DFT results

DFT-r2SCAN gives CsNbTeO6 (Imma) a shear elastic modulus of 93 GPa and an E-modulus of 224 GPa.
DFT-r2SCAN predicts that Fe$_3$Mn$_3$SiBP (P-6) has a shear elastic modulus of 108 GPa and an E-modulus of 270 GPa.
DFT-r2SCAN gives SrUPt2 (Pmmn) a shear elastic modulus of 29 GPa and an E-modulus of 76 GPa.
DFT-r2SCAN gives RbMnN2 (Cmce) a shear elastic modulus of 20 GPa and an E-modulus of 53 GPa.
r2SCAN+rVV10 gives Bi$_5$As$_{11}$O$_{23}$ (P1) a shear elastic modulus of 20 GPa and an E-modulus of 49 GPa.
r2SCAN+U+rVV10 predicts that PbMoSbO4 (P42/m) has a shear elastic modulus of 15 GPa and an E-modulus of 43 GPa.
DFT-r2SCAN gives Sc7Ti22TaW3N33 (Cm) a shear elastic modulus of 180 GPa and an E-modulus of 444 GPa.
r2SCAN+rVV10 gives ordered Ga$_{0.5}$Al$_{0.5}$N (Pmc2$_1$) a shear elastic modulus of 122 GPa and an E-modulus of 306 GPa.
DFT-r2SCAN gives ordered BaGe$_{0.5}$Si$_{1.5}$ (Pnma) a shear elastic modulus of 21 GPa and an E-modulus of 52 GPa.
DFT-r2SCAN gives the calcium copper aluminum silicide Ca$_2$CuAl$_2$Si$_3$ (P3m1) a shear elastic modulus of 37 GPa and an E-modulus of 92 GPa.
r2SCAN+U gives InFe$_{15}$YSi$_{15}$O$_{48}$ (P1) a shear elastic modulus of 42 GPa and an E-modulus of 107 GPa.
In the lab, MnF2 (P42/mnm) shows a shear modulus of 30 GPa (single crystal, Voigt-Reuss-Hill average of measured single-crystal constants). r2SCAN+U gives MnF$_2$ (manganese difluoride) (Fm-3m) a shear elastic modulus of 37 GPa and an E-modulus of 101 GPa.